DFT results

formula & space group & system & functional & remark & result & experiment \\
\hline
O5Rb4W & I4 & - & MGGAC & - & mean electron effective mass 0.65 electron masses & - \\
PtNi2Pb4 & R-3m & - & r²SCAN & - & theoretical band gap 0.0 eV & - \\
coesite (silica) & - & -0.8% equibiaxial strain in (010) & non-SCC DFTB (tight binding) & - & volume 11 Å³ per atom & unstrained SiO2 (C2/c): volume = 11.39 Å³/atom (diffraction) \\
Pd11Zr9 & I4/m & external pressure of 4 GPa & PET-OMat-S (machine-learned potential) & - & volume 18 Å³ per atom & - \\
MnP-type IrSi & Pnma & +1.5% biaxial strain in the (001) plane & BLYP & - & density of states within about 0.2 eV of the Fermi level 0.476 states/eV per atom & - \\
Fe3Mn2Pt5 & P4/mmm & - & r²SCAN & not the ground state & lowest optical phonon at the zone centre (negative if imaginary) 43.00 cm⁻¹ & - \\
F6Rb3Sb & R3 & +1% equibiaxial strain in (0001) & HSE06 & - & lattice constant a 6.936 Å; lattice constant c 15.61 Å; density 3.771 g/cm³; mean distance to the nearest neighbour 2.356 Å; shortest distance from F to its first shell of neighbours 2.056 Å; longest distance from F to its first shell of neighbours 2.328 Å & - \\
BiCu2In3 & Fmm2 & - & PET-OMat-S (machine-learned potential) & without LO-TO splitting & highest zone-center phonon frequency 138 cm⁻¹ & - \\
L10 FeNi & - & - & RPA@PBEsol & doubtful: it includes the strain energy of another functional's geometry & formation energy -0.1 eV per atom & - \\
La2MgO5Pb & Immm & keeping the BaMgLa2O5 lattice & r²SCAN & - & theoretical smallest direct gap 2.376 eV & - \\
Li2MgCdSb2 & P-4m2 & on the lattice of Li2MgCdBi2 & PBEsol & - & bulk modulus 29 GPa & - \\
Bi8Te3 & R-3m & external pressure of 4 GPa & GFN1-xTB (tight binding) & - & volume 31 Å³ per atom & - \\
Ba2CdSb2 & Cmc21 & - & GLLB-SC & - & hole mass (harmonic mean over directions) 0.273 m_e & - \\
SSeTa & Pm & - & LAK & doubtful: it includes the strain energy of another functional's geometry & formation energy -1.0 eV per atom & - \\
Al8AuGa4La2Pt & I4/mmm & - & r²SCAN & - & formation energy -0.7 eV per atom & - \\
CsFrH2Pt & I4mm & - & DD-r2SCANH & - & theoretical band gap 2.7 eV & - \\